[DFT-PBEsol] SrPtSi2Ge in I4mm: density of states within about 0.4 eV of the Fermi energy = 0.289 states/eV per atom, G_VRH = 49.93 GPa, VRH-averaged elastic modulus E = 128.5 GPa, elastic stiffness c11 = 158.2 GPa, elastic stiffness c12 = 66.37 GPa, elastic stiffness c13 = 71.20 GPa
[DFT (r2SCAN)] Mg2ZnAl2 in P2/m: calculated energy band gap = 0.00 eV
[SevenNet-0 (machine-learned potential)] Pd5Pt5Ru2 in Pmma, 2 + 2 superlattice: V/N = 15.5 Å3/atom
[DFT-PBEsol] Ti2TaNbC3 in Cm, 1 + 1 superlattice: density of states within about 0.4 eV of the Fermi energy = 0.375 states/eV per atom
[HISS] Sc8FeRuCo2 in P422, 1 + 1 superlattice: calculated energy band gap = 0.00 eV
[rMS-RPBEl] TaSeS in Cm: density of states within about 0.4 eV of the Fermi energy = 0.458 states/eV per atom
[DFT-PBEsol] NbCuNi in Imma, 1 + 1 superlattice: average distance from Ni to its 6 nearest neighbors = 2.399 Å
[DFT (r2SCAN)] Ta4MnP in P4/mcc (remark: doubtful: it includes the strain energy of another functional's geometry): ΔEf = -0.30 eV atom⁻¹
[DFT (r2SCAN)] Mg3ZnSe4 in P-43m: absorption edge at α = 10 μm⁻¹ = 3.814 eV, reflectance at 589 nm = 16.11 %, real refractive index (589 nm) = 2.341, extinction coefficient at 589 nm = 0.000, real refractive index (193 nm) = 2.168, extinction coefficient at 193 nm = 2.050
[hybrid DFT (HSE06)] ZnSiSbAs in I2_12_12_1, 1 + 1 superlattice: electron band mass = 0.11 m_e
[DFT (LDA)] NiSiGe in P4/mmm, 2 + 2 superlattice: density of states within about 0.4 eV of the Fermi energy = 0.305 states/eV per atom
[MACE-MPA-0 (machine-learned potential)] MoWPt4Pd4 in P2_1/m, 2 + 2 superlattice: G_VRH = 98.80 GPa, VRH-averaged elastic modulus E = 262.1 GPa, Hill-averaged Poisson ratio = 0.327, polycrystalline longitudinal elastic wave velocity vl = 4.884 km s⁻¹, transverse sound velocity vt of the polycrystalline aggregate = 2.478 km s⁻¹, Debye characteristic temperature from elastic data = 332.8 K
[rev-vdW-DF2] SbGaSe2Te in R3m (remark: doubtful: the gap is so narrow that the bands may be inverted): directionally averaged hole effective mass (harmonic mean) = 0.421 m_e
[DFT-PBEsol] ScAlTe2 in P-3m1, 4 + 4 superlattice: bulk modulus B = 54 GPa
[DFT (r2SCAN)] KRbEu2O4 in P2/m, 1 + 1 superlattice: ΔEf = -2.60 eV atom⁻¹
[v2-sregTM] MnFeCo2Ge2 in Pmc2_1, 1 + 1 superlattice: magnetic moment per atom = 1.14 μB per atom
[DFT (r2SCAN)] TaMoRu2Si2 in Pmm2, 1 + 1 superlattice: density of states within about 0.4 eV of the Fermi energy = 0.477 states/eV per atom
[hybrid DFT (HSE06)] LaCoGe2Si in I4mm: calculated energy band gap = 0.00 eV
[DFT-PBEsol] VRh in P4/mmm: a = 2.699 Å, cell length c = 3.621 Å, D_calc = 9.688 g/cm3, nearest-neighbor distance averaged over all atoms = 2.630 Å, average distance from V to its 12 nearest neighbors = 2.653 Å; vs measured: a = 2.749, c = 3.595 Å (diffraction)
[r2SCAN+SOC] MgCdAt4 in I-4, 1 + 1 superlattice: ΔEf = -0.63 eV atom⁻¹
[PET-OMAD-S (machine-learned potential)] Y4Zn2MgAl in P4/mmm, 1 + 1 superlattice: elastic stiffness c44 = 49.26 GPa, Hill-averaged Poisson ratio = 0.268, polycrystalline longitudinal elastic wave velocity vl = 4.391 km s⁻¹, transverse sound velocity vt of the polycrystalline aggregate = 2.474 km s⁻¹, Debye characteristic temperature from elastic data = 287.4 K
[DFT (r2SCAN)] Pd4Ag2AlGa in Pmmm, 1 + 1 superlattice: V/N = 15.1 Å3/atom
[HISS+SOC] USbAsO6 in Cm, 1 + 1 superlattice: calculated energy band gap = 3.40 eV
[MACE-MPA-0+D3(BJ) (machine-learned potential)] Mg2SnGeO6 in Amm2, 2 + 2 superlattice: G_VRH = 33.64 GPa, VRH-averaged elastic modulus E = 94.21 GPa, Hill-averaged Poisson ratio = 0.400, polycrystalline longitudinal elastic wave velocity vl = 6.044 km s⁻¹, transverse sound velocity vt of the polycrystalline aggregate = 2.467 km s⁻¹, Debye characteristic temperature from elastic data = 384.8 K